Computed values

SiGa in I-4m2 by DFT (LDA) -> atomic volume 16.1 A^3/atom
Ta<sub>3</sub>WHfC<sub>5</sub> in Imm2 by DFT-PBEsol -> ΔE<sub>f</sub> -0.59 eV per atom
Ni<sub>4</sub>ZnO<sub>5</sub> in Immm by rigid-ion Morse (force field) -> atomic volume 9.2 A^3/atom
SrB2MnO6 in R-3 by PBE+U -> magnetization M 0.30 μ_B/atom
HfGeSi<sub>4</sub>N<sub>8</sub> in R3m by GFN1-xTB (tight binding) -> electron band mass 1.31 m0
SnSiSSe<sub>3</sub>, nanosheet, biaxially strained in plane by +1.2% by DFT-r2SCAN (remark: doubtful) -> electron affinity χ 5.67 eV
CrNbO4 in I-4m2, +1% biaxial strain in the (001) plane by revTPSS -> magnetization M 0.50 μ_B/atom
CuIn in P3m1 by MACE-MPA-0 (machine-learned potential) -> ΔE<sub>f</sub> 0.20 eV per atom
antifluorite lithium telluride in Fm-3m, at a pressure of 6 GPa by DFT-PBEsol (remark: without LO-TO splitting) -> maximum zone-center phonon frequency (no LO-TO splitting) 374 cm⁻¹
Cd<sub>5</sub>Se<sub>4</sub>Te in I-4m2 by DFT-PBEsol -> electron band mass 0.04 m0
Co<sub>2</sub>ZrSnH<sub>6</sub> in Amm2 by PET-OMat-S (machine-learned potential) -> atomic volume 8.7 A^3/atom
CdSnO<sub>2</sub> in P4/mmm by LAK -> density of states within about 0.2 eV of the Fermi energy 0.092 states/eV per atom
Sr2HfZrO6 in P4/mmm by TASK (remark: doubtful) -> direction-averaged hole mass m<sub>h</sub> (harmonic mean) 1.320 m0
Al<sub>4</sub>TeSe<sub>2</sub>S in P3m1, in the unit cell of Ga<sub>4</sub>TeSe<sub>2</sub>S by PBE0 -> calculated E<sub>g</sub>^dir 2.816 eV
LiBe<sub>2</sub>CdGe in P4/nmm by DFT-PBE -> volumetric mass density 4.407 g/cc, avg. NN distance r<sub>NN</sub> 2.529 Å, unit-cell edge length a 3.658 Å, c lattice constant 11.83 Å, ⟨d⟩ from the Cd site to its 5 NNs 2.601 Å
2H-AgNiO2 in P63/mmc by DFT-r2SCAN -> density of states within about 0.2 eV of the Fermi energy 0.408 states/eV per atom, spin polarization near E<sub>F</sub> 100 %, maximum site-projected spin moment 0.960 μB; vs lab value: AgNiO2 (2H delafossite, charge-ordered tripled cell, P6322): ordered moment 1.552 μB (for Ni, 4 K, neutron powder diffraction)